Calculated properties

* Ca4La2As3O2 (I4/mmm), (101) surface, 13.3 Å film: DFT-r2SCAN vacuum work function 2.3 eV
* Pt$_7$MnSr$_2$P$_3$ (F222): r2SCAN+rVV10 average DOS within approximately ±0.4 eV of the Fermi level 0.366 states/eV per atom, spin polarisation of the electronic states near the Fermi level 8.38 %, maximum atom-resolved spin moment 4.361 Bohr magnetons
* Al$_2$Ga$_3$InN$_6$ (C2): DFT-r2SCAN a 10.11 angstrom, b lattice parameter 4.542 angstrom, c 6.410 angstrom
* (11$\bar{2}$0) CaSrNCl surface (R3m), thickness t = 11.2 Å: DFT-PBEsol surface energy per unit area 0.9 J/m2
* V$_3$Ta$_3$Si$_2$Ge (P$\bar{6}$): DFT (LDA) (remark: doubtful: it includes the strain energy of another functional's geometry) ΔH$_{mix}$ relative to TaVGe (P$\bar{6}$2m) and TaVSi (P$\bar{6}$2m) -11.79 meV atom⁻¹
* β-magnesium molybdate, chromium dopant on a magnesium site (site 1 of 2), 1 of 4 replaced: DFT-PBEsol calculated widest DOS gap near the Fermi level E$_F$ 1.580 eV, calculated HOMO-LUMO gap 0.000 eV; vs lab value: MgMoO4 (C2/m): optical gap 4.97 eV (the energy at which the edge's Urbach tails converge, from 100 to 500 K, by optical absorption, on a single crystal)
* Ba$_4$As$_2$ClI (P2/m), sulfur dopant on a chlorine site, 1 of 4 replaced: r2SCAN+rVV10 total spin moment per cell 1 Bohr magnetons, maximum atom-resolved spin moment 0.359 Bohr magnetons
* (001) Au$_3$LaSr surface (Cmcm), thickness t = 6.9 Å: r2SCAN+rVV10 vacuum work function 3.2 eV
* GeSi$_3$ (P$\bar{4}$m2): HSEsol calculated electronic band gap 1.0 eV
* Al$_3$Pt$_2$Y (P$\bar{3}$m1), neutral yttrium on the platinum site, relative to the pure elements, supercell of 54 atoms: DFT-HSE06 (remark: doubtful: it includes the strain energy of another functional's geometry) defect formation enthalpy ΔH$_f$ 3.6 eV
* Fe$_2$PVO$_7$, (010)-oriented film, t$_{film}$ ≈ 8 Å, surface ∥ parent {11-20}_hex: DFT-PBEsol a 4.984 angstrom, b lattice parameter 6.417 angstrom, mean nearest-neighbor separation 1.667 angstrom, height difference Δz between the highest and lowest atoms 6.986 angstrom
* IrCs$_2$Cl$_4$Br$_2$ (I4/mmm): MACE-MPA-0 (machine-learned potential) bulk modulus B 8 GPa
* Bi$_2$O$_2$BrI (P4mm), ultrathin sheet, 1L nanosheet: mTASK (remark: doubtful) ionisation energy 6.8 eV
* AlIn$_3$N$_3$P (P3m1), carbon dopant on a nitrogen site (next to 1 Al), 1 of 12 replaced: DFT-r2SCAN average DOS within approximately ±0.4 eV of the Fermi level 0.069 states/eV per atom
* PtIrYSi$_2$ (P4/nmm), neutral platinum on the iridium site, periodic cell with 40 atoms: vdW-DF average DOS within approximately ±0.4 eV of the Fermi level 0.343 states/eV per atom
* (001) NiYGeSi surface (Cmcm), thickness t = 4.0 Å: DFT-r2SCAN mean nearest-neighbor separation 2.476 angstrom, extent of the slab's atomic coordinates along the surface normal 2.229 angstrom, shortest interatomic distance d$_{min}$ 2.262 angstrom